First-principles data

HSE06@PBE predicts that GeSi₃ [Pm] has a computed smallest direct gap of 1.217 eV. HSE06@PBE predicts that In2GaAlN4 [Pm] (-1% uniaxial strain along [001]) has a computed smallest direct gap of 1.707 eV. rev-vdW-DF2 predicts that CdSnCl₄ [C2/m] has a computed smallest direct gap of 3.138 eV. SCAN gives KLaSn₂O₆ [P4/mmm] a computed smallest direct gap of 2.697 eV. PBEsol gives silica (SiO₂) [Fddd] ((001)-plane biaxial strain: +1%, cell clamped out of plane) a computed smallest direct gap of 5.483 eV. In the lab, unstrained SiO2 (P42/mnm) shows an optical gap of 8.75 eV (single crystal, 290 K, optical absorption threshold). HSE06@PBE gives AlGaAs₂ [P3m1] a computed smallest direct gap of 1.489 eV. HSE06@PBE predicts that SnGeSeTe [Pmn2₁] has a computed smallest direct gap of 0.786 eV. HSE06@PBE predicts that Cd₃Be₃SSe₅ [P3m1] ((0001)-plane biaxial strain: -1.5%) has a computed smallest direct gap of 1.610 eV. PBE0@PBE predicts that a sheet of As2Se3 (+2.4% uniaxial strain in its plane, at right angles to a shortest lattice vector) has a computed smallest direct gap of 1.956 eV. PBE gives Sn₂Ge₃SiN₈ [Pm] ((001)-plane biaxial strain: +2%, cell clamped out of plane) a computed smallest direct gap of 0.930 eV. LDA gives a 2D sheet of germanium selenide (GeSe) a computed smallest direct gap of 0.846 eV. PBE gives TiSiC₂ [P6₃mc] a computed smallest direct gap of 1.028 eV. HSE06 gives La₂GaScO₆ [P4/mmm] (at 10 GPa) a computed smallest direct gap of 4.357 eV. LDA gives Ge₄SSe₃ [Pm] (uniaxial [010] strain of -2.25%, laterally clamped) a computed smallest direct gap of 0.699 eV. HSE06@PBE gives aluminum nitride (AlN) (uniaxial strain ε = +1.2% along [112̄0]) a computed smallest direct gap of 5.294 eV. In experiments on unstrained AlN (P63mc), the band gap is 6.1 eV. PBE predicts that a 2D sheet of MoWTe₄ (-1.5% in-plane biaxial strain) has a computed smallest direct gap of 1.198 eV.